{"compound": "tetragonal RhRuAl2", "space_group": "P4/mmm", "method": "DFT-PBE", "density [g/cm³]": 7.937, "mean distance to the nearest neighbour [Å]": 2.598, "lattice constant a [Å]": 4.235, "lattice constant c [Å]": 3.008, "mean distance from the Ru site to its 8 nearest neighbours [Å]": 2.598}
{"compound": "tetragonal SnVGe2", "space_group": "P-4m2", "method": "HSE03", "largest spin moment on one atom [μB]": 1.481}
{"compound": "WMo3S8", "space_group": "Pmm2", "system": "+2% biaxial strain in the (010) plane", "method": "MACE-MPA-0+D3(BJ) (machine-learned potential)", "energy relative to the unstrained cell [meV/atom]": 14.88, "mean in-plane stress, positive in tension [GPa]": 6.359}
{"compound": "tetragonal FeCo6Pt7", "space_group": "P4/mmm", "system": "biaxially strained by -0.5% in the (001) plane", "method": "DFT-PBE", "density of states within about 0.4 eV of the Fermi level [states/eV per atom]": 1.115, "spin polarisation near the Fermi level [%]": -58.86, "largest spin moment on one atom [μB]": 2.970, "energy relative to the unstrained cell [meV/atom]": 0.681, "mean in-plane stress, positive in tension [GPa]": -1.684}
{"compound": "trigonal MgPb3Zn2Te6", "space_group": "P3m1", "method": "DFT-PBEsol", "formation energy [eV/atom]": -0.31}
{"compound": "tetragonal Cs2Cr4O9", "space_group": "P42/m", "method": "PBE+U", "volume [Å³/atom]": 17.5}
{"compound": "tetragonal BaLaCo2O6", "space_group": "P4/mmm", "system": "biaxially strained by +2% in the (001) plane", "method": "DFT-PBEsol", "strain normal to the (001) plane [%]": -1.785}
{"compound": "tetragonal Cs2CuSbF6", "space_group": "P4/mmm", "system": "at a pressure of 5 GPa", "method": "PBE+D3(BJ)", "volume [Å³/atom]": 17.3}
{"compound": "rhombohedral In3Al2AsSb4", "space_group": "R3m", "method": "DFT-PBEsol", "remark": "doubtful", "density of states within about 0.2 eV of the Fermi level [states/eV per atom]": 0.030}
{"compound": "orthorhombic WTiV2Si4", "space_group": "Pmm2", "method": "DFT-r2SCAN", "density of states within about 0.2 eV of the Fermi level [states/eV per atom]": 0.436}
{"compound": "ferrous telluride (FeTe)", "system": "nanosheet", "method": "DFT-PBEsol", "magnetic moment [μB/atom]": 0.92}
{"compound": "orthorhombic TiNb4VN6", "space_group": "Pmm2", "system": "at a pressure of 4 GPa", "method": "DFT-PBE", "calculated band gap [eV]": 0.00}
{"compound": "monoclinic Y2HgZrO6", "space_group": "P21/c", "method": "DFT-PBE", "hole mass (harmonic mean over directions) [m_e]": 1.582}
{"compound": "Mo2SSe3", "space_group": "Pmn21", "method": "rev-vdW-DF2", "hole mass (harmonic mean over directions) [m_e]": 0.953}
{"compound": "tetragonal CuAlSiSe4", "space_group": "I-4", "system": "biaxially strained by +1.5% in the (001) plane", "experiment": "unstrained CuAlSiSe4 (tetragonal): density 4.23 g/cm³", "method": "DFT-PBE", "lattice constant a [Å]": 5.603, "lattice constant c [Å]": 10.55, "density [g/cm³]": 4.354, "mean distance to the nearest neighbour [Å]": 2.364, "shortest distance from Se to its first shell of neighbours [Å]": 2.328, "longest distance from Se to its first shell of neighbours [Å]": 2.476}
{"compound": "CoCu2Al", "space_group": "Immm", "system": "+1.5% biaxial strain in the (001) plane", "method": "DFT-PBEsol", "lattice constant a [Å]": 2.827, "lattice constant b [Å]": 4.052, "lattice constant c [Å]": 8.220, "density [g/cm³]": 7.515, "mean distance to the nearest neighbour [Å]": 2.470, "shortest distance from Cu to its first shell of neighbours [Å]": 2.470}
{"compound": "rhombohedral In5Bi", "space_group": "R-3m", "method": "PET-OMat-S (machine-learned potential)", "remark": "doubtful: it relaxed to a cell whose proportions differ from the given one's by over 8%", "volume [Å³/atom]": 32.6}
{"compound": "HfGeSi", "space_group": "Fdd2", "system": "on the lattice of TiGeSi", "method": "DFT-r2SCAN", "density of states within about 0.2 eV of the Fermi level [states/eV per atom]": 0.257}
{"compound": "hexagonal ReSeTe", "space_group": "P-6m2", "system": "lattice fixed to that of WSeTe", "method": "DFT (LDA)", "magnetic moment [μB/atom]": 0.00}
{"compound": "monoclinic hafnium(IV) chloride (HfCl4)", "space_group": "P2/c", "system": "ε_[001] = -1%, uniaxial", "experiment": "unstrained HfCl4 (P2/c): volume 27.35 Å³/atom (diffraction)", "method": "PET-MAD-S 1.6+D3(BJ) (machine-learned potential)", "volume [Å³/atom]": 27.1}
{"compound": "Ga6Te3Se2S", "system": "sheet, +3% uniaxial strain along a shortest lattice vector", "method": "PBE0", "remark": "doubtful", "ionization potential [eV]": 6.36}
{"compound": "tetragonal MnRuPt3Ni3", "space_group": "P4mm", "system": "biaxially strained by +1% in the (001) plane", "method": "SevenNet-0 (machine-learned potential)", "remark": "doubtful: it relaxed to a cell whose proportions differ from the given one's by over 8%", "volume [Å³/atom]": 13.2}
{"compound": "cubic nickel disilicide (NiSi2)", "space_group": "Fm-3m", "method": "vdW-DF-C09", "lowest optical phonon at the zone centre (negative if imaginary) [cm⁻¹]": 303.4}
{"compound": "rhombohedral LuBiAl2O6", "space_group": "R3", "method": "DFT-PBEsol", "electron effective mass [m_e]": 0.43}
{"compound": "tetragonal Al5PAs4", "space_group": "I-4m2", "method": "MACE-MPA-0 (machine-learned potential)", "volume [Å³/atom]": 22.8}
{"compound": "zinc-blende HgSe", "space_group": "F-43m", "system": "+1.5% biaxial strain in the (001) plane", "experiment": "unstrained HgSe (F-43m): volume 28.15 Å³/atom (diffraction)", "method": "DFT-r2SCAN", "volume [Å³/atom]": 29.7}
{"compound": "β-cristobalite silicon(IV) oxide", "space_group": "Fd-3m", "system": "uniaxially strained by +2.4% along [001], zero transverse strain", "experiment": "unstrained SiO2 (P42/mnm): optical gap 8.75 eV (single crystal, 290 K, optical absorption threshold)", "method": "r²SCAN+rVV10", "calculated smallest direct gap [eV]": 5.711}
{"compound": "HfZrTi2N4", "space_group": "Cccm", "method": "MACE-MPA-0 (machine-learned potential)", "transverse speed of sound in a polycrystal [km/s]": 4.043, "elastic Debye temperature [K]": 606.2}
{"compound": "monoclinic In4Ga2N3As3", "space_group": "Cm", "method": "DFT-PBEsol", "formation energy [eV/atom]": 0.01}
{"compound": "CdF2", "space_group": "P42/mnm", "experiment": "CdF2 (Fm-3m): volume 13.03 Å³/atom (diffraction)", "method": "DFT (LDA)", "volume [Å³/atom]": 14.4}
{"compound": "tetragonal HfTiNbN3", "space_group": "I4mm", "system": "biaxially strained by +3% in the (110) plane", "method": "PET-OMat-S (machine-learned potential)", "energy relative to the unstrained cell [meV/atom]": 32.29, "mean in-plane stress, positive in tension [GPa]": 14.26}
{"compound": "Mg3Zn2Se5", "space_group": "Immm", "method": "DFT-PBEsol", "remark": "doubtful", "hole mass (harmonic mean over directions) [m_e]": 0.430}